Simulation summary

WIrNi2 (space group I4/mmm) | PBEsol (remark: without LO-TO splitting) | ω_max(Γ) 251 cm^-1
Co2NiGa (space group P4/mmm) | HSE06 (remark: without LO-TO splitting) | ω_max(Γ) 270 cm^-1
beta-Mn2V2O7 (space group C2/m), -2.4% biaxial strain in the (001) plane | PET-OMat-S (machine-learned potential) (remark: without LO-TO splitting) | ω_max(Γ) 856 cm^-1
Hf3Nb3Ru4Ir2 (space group P4/mmm) | SevenNet-l3i5 (machine-learned potential) (remark: without LO-TO splitting) | ω_max(Γ) 152 cm^-1
CoMn7 (space group Fm-3m) | PBEsol (remark: not the ground state; doubtful; without LO-TO splitting) | ω_max(Γ) 242 cm^-1
Zr5Ni3 (space group P4/mmm) | EAM (force field) (remark: without LO-TO splitting) | ω_max(Γ) 222 cm^-1
Au7Al (space group I4/mmm) | EAM (force field) (remark: without LO-TO splitting) | ω_max(Γ) 212 cm^-1
SrCa3Ir2Ag2N2 (space group Fmmm) | HSE06 (remark: without LO-TO splitting) | ω_max(Γ) 869 cm^-1
CaPtAs2 (space group Cmcm) | PET-OMat-S (machine-learned potential) (remark: without LO-TO splitting) | ω_max(Γ) 243 cm^-1
thiourea (CH4N2S) (space group Pnma), pressure: 4.5 GPa | LDA (remark: without LO-TO splitting) | ω_max(Γ) 3290 cm^-1 [observed: CH4N2S (Pnma) at ambient pressure: highest zone-centre phonon = 3377 cm⁻¹ (powder, FTIR transmission)]
Sr3In3Ge2NbO14 (space group P321) | MACE-MPA-0 (machine-learned potential) (remark: without LO-TO splitting) | ω_max(Γ) 718 cm^-1
SrSc2O4 (space group Ama2) | SevenNet-l3i5+D3(BJ) (machine-learned potential) (remark: without LO-TO splitting) | ω_max(Γ) 715 cm^-1
HfTi2Zn3 (space group P4/mmm) | SOGGA11 (remark: without LO-TO splitting) | ω_max(Γ) 226 cm^-1
Li2MgCdBi2 (space group P-4m2) | PBEsol (remark: without LO-TO splitting) | ω_max(Γ) 297 cm^-1
Ta11Mn (space group Cmmm) | MACE-MPA-0 (machine-learned potential) (remark: without LO-TO splitting) | ω_max(Γ) 186 cm^-1
Co2PtPdSi2 (space group P-4m2) | PET-OMat-S (machine-learned potential) (remark: without LO-TO splitting) | ω_max(Γ) 393 cm^-1
ordered MnAl0.5Ga0.5 (space group P4/mmm) | HSE06 (remark: doubtful; without LO-TO splitting) | ω_max(Γ) 273 cm^-1
Ni5Au2Sn (space group I4/mmm) | PBEsol (remark: without LO-TO splitting) | ω_max(Γ) 253 cm^-1
TiSe5 (space group Cmcm) | PET-MAD-S 1.6+D3(BJ) (machine-learned potential) (remark: without LO-TO splitting) | ω_max(Γ) 335 cm^-1
C8H4N2Se2 (space group P21/c), pressure: 1 GPa | rVV10 (remark: without LO-TO splitting) | ω_max(Γ) 3132 cm^-1
Ti5Rh4Al (space group P4/mmm) | PBEsol (remark: without LO-TO splitting) | ω_max(Γ) 330 cm^-1
Fe4Pt3Ni (space group C2/m) | EAM (force field) (remark: without LO-TO splitting) | ω_max(Γ) 252 cm^-1
CoCu3 (space group I4/mmm) | MACE-MPA-0 (machine-learned potential) (remark: without LO-TO splitting) | ω_max(Γ) 231 cm^-1
LaCaPS (space group R-3m) | PET-MAD-S 1.6 (machine-learned potential) (remark: without LO-TO splitting) | ω_max(Γ) 266 cm^-1